Simulation summary

Q: What does HSE06 give for Al15Ti8IrO40 (Pm)?
A: The calculated E_gap with SO coupling is 2.66 eV, the mass per unit volume is 4.11 g cm⁻³ and the decomposition energy ΔEd (compound minus competing phases) is 39 meV/atom.

Task: estimate the HSE06 result for RbTaNb2O8 (P1).
Answer: calculated VBM–CBM gap 3.9 eV

Task: estimate the r2SCAN+rVV10 result for Mg2HfTiN4 (P2/m).
Answer: magnetization M 0.0 Bohr magnetons per atom

Q: What does HSE06 give for HfZrO4 (HZO) (P21/c)?
A: The calculated direct band gap is 5.69 eV.

Task: estimate the r2SCAN result for Cu2O (cuprous oxide) (I41/amd).
Answer: formation energy from the elements -0.4 eV/atom
In experiments on Cu2O (cubic, Pn-3m), the formation enthalpy is -168.6 kJ/mol.

Task: estimate the r2SCAN result for NaTi2W7Si18N36 (P-6m2).
Answer: site magnetic moment (max.) 0.14 μ_B, net magnetization 0.02 T and magnitude of the spin polarization at the Fermi level 24 %

Task: estimate the r2SCAN result for Ta5C4N (R-3m).
Answer: formation energy from the elements -0.8 eV/atom

Task: estimate the r2SCAN result for a neutral N vacancy in HfTa5N10 (Amm2).
Answer: net magnetic moment of the vacancy supercell relative to the pristine supercell 0.00 μ_B

Task: estimate the r2SCAN result for the (100) surface of HfCo5 (F-43m).
Answer: E_surf 2.5 J/m^2

Task: estimate the r2SCAN result for Ti2TaSn2C2(0001) (R-3m).
Answer: E_surf 0.4 J/m^2

Task: estimate the r2SCAN result for CeTh7O16 (R-3m).
Answer: formation energy from the elements -4.1 eV/atom

Q: What does r2SCAN give for CaYPt (Pnma)?
A: The volume per atom is 26 Å3/atom.

Q: What does r2SCAN give for ErCo3Si2(20-21) (P63/mmc) (spin-restricted)?
A: The E_surf is 2.4 J/m^2.

Task: estimate the r2SCAN result for Ti5Os4 (P-3m1).
Answer: formation energy from the elements -0.7 eV/atom

Task: estimate the the study of a defect (r2SCAN+rVV10, against HSE06's band edges, with one trapped carrier's self-interaction removed) result for the point defect As_Se in MgIn2Se4 (magnesium indium selenide) (I-4).
Answer: defect formation energy E_f (EF at midgap, most favorable chemical potentials) 1.21 eV

Q: What does r2SCAN give for CaCu7O12 (Im-3)?
A: The bulk modulus K is 198 GPa.

Q: What does r2SCAN give for TaMo7Ge4Si12 (I4/mmm)?
A: The magnetization M is 0.0 Bohr magnetons per atom.

Q: What does r2SCAN give for Th2Pt2Sn (P4/mbm)?
A: The magnetization M is 0.0 Bohr magnetons per atom.

Q: What does r2SCAN+rVV10 give for Ba2MnCu2 (P3m1) (remark: the magnetic order is undecided)?
A: The magnetization M is 0.8 Bohr magnetons per atom.

Task: estimate the r2SCANh result for NiGa2O4 (P4122).
Answer: calculated VBM–CBM gap 3.3 eV
As measured, NiGa2O4 (alloy, Fd-3m) has a band gap of 3.8 eV (film, spectroscopic ellipsometry).

Task: estimate the r2SCAN result for Si9N11 (P6/m).
Answer: volume per atom 12 Å3/atom

Q: What does r2SCAN+rVV10 give for the (201) surface plane of As4S3 (tetraarsenic trisulfide) (Pnma)?
A: The E_surf is 0.2 J/m^2.

Q: What does r2SCAN give for ScIn7O12 (C2/c)?
A: The shear elastic modulus is 66 GPa and the Young's modulus (Y) is 175 GPa.

Q: What does the study of doping limits (r2SCAN, against HSE06's band edges) give for B3 zinc oxide?
A: The VBM-referenced Fermi energy at the hole-doping limit is -0.01 eV and the n-type doping limit below the CBM is -2.05 eV.

Q: What does r2SCAN give for La4Ni17Ru3 (P-62m)?
A: The volume per atom is 15 Å3/atom.

Task: estimate the r2SCAN+rVV10 result for CsHf6Si6Sb4Te2 (I4/mmm).
Answer: magnetization M 0.0 Bohr magnetons per atom

Task: estimate the r2SCAN result for Lu2Rh2O7 pyrochlore.
Answer: formation energy from the elements -2.3 eV/atom

Task: estimate the r2SCAN result for Hf3Re3N (Fd-3m).
Answer: volume per atom 16 Å3/atom

Q: What does r2SCAN give for Ni8Zn3Ga3Sn10(111) (P2)?
A: The adsorption energy E_ads of H at the r2SCAN level is -0.41 eV, the energy of adsorption of CO (r²SCAN meta-GGA) is -1.73 eV and the r2SCAN adsorption energy of H relative to that of CO is 1.32 eV.

Q: What does r2SCAN give for Ga2AlSe3 (P-3c1)?
A: The mass per unit volume is 4.31 g cm⁻³, the decomposition energy ΔEd (compound minus competing phases) is 11 meV/atom and the cohesive energy (E_coh) is 3.56 eV/atom.

Task: estimate the r2SCAN result for WPN(0001) (P3m1) (remark: may be polar).
Answer: E_surf 2.0 J/m^2

Q: What does r2SCAN give for the (010) surface plane of ZrSi (zirconium monosilicide) (Pnma)?
A: The work function is 3.5 eV.